{"compound": "GeMoS4", "space_group": "Imma", "method": "rev-vdW-DF2", "density of states N(E) averaged over approximately EF ± 0.4 eV [states/eV per atom]": 0.449}
{"compound": "YGaN2", "space_group": "P3m1", "method": "vdW-DF-cx", "remark": "doubtful", "harmonic mean of the directional hole effective masses [m_0]": 1.711}
{"compound": "SiO2", "space_group": "P6222", "system": "+1.2% biaxial strain in the (0001) plane", "measured": "unstrained SiO2 (P42/mnm): optical gap = 8.75 eV (single crystal, 290 K, optical absorption threshold)", "method": "GLLB-SC", "calculated lowest direct band-gap energy E_dir [eV]": 9.743}
{"compound": "RhTe2", "space_group": "Pnnm", "measured": "RhTe2 (Pa-3): volume = 22.27 Å³/atom (diffraction)", "method": "GGA-PBE", "atomic volume [Å^3/atom]": 25.1}
{"compound": "Pb2TiTaO6", "space_group": "I4/m", "method": "GGA-PBE", "density of states N(E) averaged over approximately EF ± 0.2 eV [states/eV per atom]": 0.319}
{"compound": "CdZnO2", "space_group": "R3m", "system": "+1.5% biaxial strain in the (10-10) plane", "method": "GGA-PBE", "c-axis lattice parameter [Å]": 17.43, "mass density [g cm⁻³]": 5.952, "avg. NN distance rNN [Å]": 2.049, "shortest Zn–X distance (X in the first shell) [Å]": 1.973, "maximum distance from Zn to its first-shell neighbors [Å]": 2.076, "lattice strain Δd/d0 of the (10-10) planes [%]": -1.826}
{"compound": "LiCrO2", "space_group": "C2/m", "measured": "LiCrO2 (R-3m): volume = 8.76 Å³/atom (diffraction)", "method": "rigid-ion Morse (force field)", "remark": "doubtful: it relaxed to a cell whose proportions differ from the given one's by over 8%", "atomic volume [Å^3/atom]": 8.8}
{"compound": "PdCo7", "space_group": "Fmmm", "method": "vdW-DF-cx", "density of states N(E) averaged over approximately EF ± 0.2 eV [states/eV per atom]": 1.121, "electron spin polarization in an energy window around EF [%]": -73.17, "largest single-site spin moment (m_max) [μ_B]": 1.653}
{"compound": "HfTiO4", "space_group": "Pc", "system": "-2.4% (001) biaxial strain, out-of-plane dimension fixed", "measured": "HfTiO4 (orthorhombic, Pbcn): optical gap = 3.42 eV (film, annealed, indirect allowed transition, XPS Hf:Ti 0.38:0.62, optical absorption)", "method": "HSE", "calculated energy band gap [eV]": 4.76}
{"compound": "PtZnSi2", "space_group": "P-3m1", "method": "SevenNet-0 (machine-learned potential)", "ΔHf [eV/atom]": -0.28}
{"compound": "InBNSb", "space_group": "P3m1", "system": "biaxially strained by +1.2% in the (0001) plane", "method": "r²SCAN", "lattice strain Δd/d0 of the (0001) planes [%]": -0.351}
{"compound": "ScYO3", "space_group": "P63/mmc", "measured": "ScYO3 (perovskite, Pnma): density = 4.931 g/cm³ (from unit-cell volume)", "method": "GGA-PBE", "lattice constant a [Å]": 3.601, "c-axis lattice parameter [Å]": 12.74, "mass density [g cm⁻³]": 4.221, "avg. NN distance rNN [Å]": 2.193, "shortest O–X distance (X in the first shell) [Å]": 2.079, "maximum distance from O to its first-shell neighbors [Å]": 2.272}
{"compound": "HfNiGeSi", "space_group": "Pmn21", "system": "biaxially strained by -2.4% in the (010) plane", "method": "GGA-PBEsol", "atomic volume [Å^3/atom]": 14.3}
{"compound": "GaAlAsSb", "space_group": "P3m1", "method": "PBE+D3", "ΔHf [eV/atom]": -0.23}
{"compound": "RbCd4P3", "space_group": "R-3m", "method": "PET-OMat-S (machine-learned potential)", "min. optical phonon freq. at Γ (imag. as negative) [cm-1]": 38.16}
{"compound": "NbTaGe2", "space_group": "P4/mmm", "method": "PET-MAD-S 1.6 (machine-learned potential)", "ΔHf [eV/atom]": -0.05}